Simulation summary

In3SnPb2Sb3 (space group R3) was studied in r²SCAN, where its density of states N(E) averaged over approximately EF ± 0.4 eV equals 0.376 states/eV per atom, its ω_max(Γ) of the simulation cell equals 127.7 1/cm and its InSnSb–InPbSb mixing energy (P3m1 endmembers as reference) equals 3.764 meV atom⁻¹.
Within PET-OMAD-S (machine-learned potential), Cs4KH5 (space group R-3m) is found to have a lowest zone-center optical phonon frequency (negative if imaginary) of 24.79 1/cm.
Within PET-OMAD-S (machine-learned potential), Y₃PdAg₂ (space group P3̄m1, trigonal) is found to have a bulk elastic modulus of 78 GPa.
Within HSE06, ordered In₀.₅Al₀.₅N (space group R3m, rhombohedral) is found to have a volume per atom of 12.9 Å3/atom.
Within r²SCAN, Ca₄BiTe₂Cl (space group I4/mmm, tetragonal) is found to have an orientationally averaged effective hole mass (harmonic average) of 0.561 m_e.
Within r2SCAN+D3(BJ)-ATM, Cs2PdH4 (space group P42/mnm) (+3.6% uniaxial strain along [001]) is found to have an energy relative to the unstrained structure of 1.181 meV atom⁻¹ and an applied uniaxial stress (σ > 0 for tension) of 0.449 GPa.
L12 CrPt₃ was studied in HSEsol (remark: without LO-TO splitting), where its maximum zone-center phonon frequency (no LO-TO splitting) equals 225 1/cm.
Within r²SCAN, cubic perovskite SrSiO₃ (uniaxial strain ∥ [110]: -2.4%, transverse dimensions constant) is found to have an energy relative to the unstrained structure of 9.723 meV atom⁻¹ and an applied uniaxial stress (σ > 0 for tension) of -13.07 GPa.
Within HSE06, Ca2Ti2SnSiO10 (space group C2) (+2.25% biaxial strain in the (010) plane) is found to have a d_max from Sn to its first coordination shell of 1.928 Å and a strain along the (010) plane normal of -1.480 %.
Within TASK, BaCdAsH (space group P4/nmm) is found to have a calculated lowest direct band-gap energy E_dir of 1.459 eV.
Within TASK, CdNiC₂O₆ (space group R3̄, rhombohedral) is found to have a magnetic moment of 0.20 μ_B/atom.
Within HSE06, VCu (space group P21/m) is found to have a calculated Eg of 0.00 eV.
ordered AgBr₀.₅Cl₁.₅ (space group Pm, monoclinic) was studied in r2SCAN+D3(BJ), where its volume per atom equals 24.7 Å3/atom.
ZnO (space group F-43m) (-2.4% uniaxial strain along [001]) was studied in r²SCAN, where its volume per atom equals 11.8 Å3/atom. As measured, unstrained ZnO (P63mc) has a volume of 11.90 Å³/atom (298 K, diffraction).
PbSc₂RuO₆ (space group R3, rhombohedral) (+1% isotropic strain within the (0001) plane) was studied in HSE06, where its volume per atom equals 12.8 Å3/atom.
TiMoN (space group Pmn2₁, orthorhombic) was studied in PBEsol, where its density of states N(E) averaged over approximately EF ± 0.2 eV equals 0.523 states/eV per atom, its VRH shear modulus G equals 145.9 GPa, its E_VRH equals 370.7 GPa, its orientationally averaged unscreened plasma frequency equals 4.325 eV, its product of resistivity and electron mean free path, averaged over directions equals 11.17 10⁻¹⁶ Ω m² and its Poisson's ratio from the Hill-averaged bulk and shear moduli equals 0.271.